DFT results

Task: estimate the AM05 result for Rb2CdTiO4 in I-4, #82 (remark: doubtful).
Answer: hole mass (harmonic mean over directions) 3.703 m_e

Task: estimate the PET-OMat-S (machine-learned potential) result for Zr2VTe4 in P-1, #2.
Answer: shear modulus (Hill average) 31.92 GPa, Young's modulus (Hill average) 80.63 GPa, highest zone-centre vibration of the computed cell 213.1 cm⁻¹, Poisson's ratio (Hill average) 0.263, longitudinal speed of sound in a polycrystal 3.832 km/s and transverse speed of sound in a polycrystal 2.173 km/s

Task: estimate the HSE12s result for Rh7Au in Fm-3m, #225.
Answer: bulk modulus 268 GPa

Q: What does PBEsol give for BST 50/50 (BaSrTi2O6) in P4/mmm, #123 (-0.8% biaxial strain in the (001) plane)?
A: The computed smallest direct gap is 2.018 eV.
When BaSrTi2O6 (alloy, Pm-3m) is measured, the smallest direct gap is 3.96 eV (film, optical transmittance).

Q: What does HSE06 give for coesite (silicon(IV) oxide) (+1.6% biaxial strain in the (010) plane)?
A: The computed smallest direct gap is 7.656 eV, the energy relative to the unstrained cell is 4.559 meV/atom and the mean in-plane stress, positive in tension is 4.018 GPa.
Measurements on unstrained SiO2 (P42/mnm) find an optical gap of 8.75 eV (single crystal, 290 K, optical absorption threshold).

Task: estimate the PET-OMat-S (machine-learned potential) result for Ca2PdIrIn in Pnma, #62.
Answer: shear modulus (Hill average) 28.22 GPa, Young's modulus (Hill average) 74.47 GPa, highest zone-centre vibration of the computed cell 202.3 cm⁻¹, energy relative to the Pmmn order with 0% unlike pairs 15.59 meV/atom, Poisson's ratio (Hill average) 0.320 and longitudinal speed of sound in a polycrystal 3.853 km/s

Task: estimate the MACE-MPA-0 (machine-learned potential) result for BaIrPtO6 in P312, #149.
Answer: lowest optical phonon at the zone centre (negative if imaginary) 83.71 cm⁻¹

Q: What does PET-OMAD-S (machine-learned potential) give for V2MoGe2 in P4/mbm (remark: without LO-TO splitting)?
A: The highest zone-center phonon frequency is 322 cm⁻¹.

Q: What does WC give for Ba4AsTe3 in Pm-3m, #221?
A: The density of states within about 0.2 eV of the Fermi level is 0.592 states/eV per atom, the shear modulus (Hill average) is 16.05 GPa, the Young's modulus (Hill average) is 41.41 GPa, the elastic constant C11 is 78.37 GPa, the elastic constant C12 is 10.23 GPa and the elastic constant C44 is 9.17 GPa.

Task: estimate the MACE-MPA-0 (machine-learned potential) result for W6PtCu in P4/mmm, #123.
Answer: volume 15 Å³ per atom

Task: estimate the PBEsol result for Ca4PdSe6 in R-3c.
Answer: formation energy -1.5 eV per atom

Q: What does r2SCAN give for Ru7Rh2Ni in P3m1, #156?
A: The formation energy is 0.0 eV per atom.

Q: What does HSE06 give for Ti6O in P-31m, #162?
A: The density of states within about 0.2 eV of the Fermi level is 0.451 states/eV per atom.

Q: What does r2SCAN give for Sc2Ga3 in Immm, #71 (+1.5% biaxial strain in the (100) plane, other dimensions held)?
A: The density of states within about 0.2 eV of the Fermi level is 0.653 states/eV per atom, the energy relative to the unstrained cell is 4.775 meV/atom and the mean in-plane stress, positive in tension is 2.868 GPa.

Task: estimate the PBEsol result for CaSc2Ni in P4/mmm, #123.
Answer: formation energy -0.1 eV per atom

Q: What does r2SCAN give for Pb2CdS2Se in C2, #5 (remark: doubtful)?
A: The mean electron effective mass is 0.25 electron masses.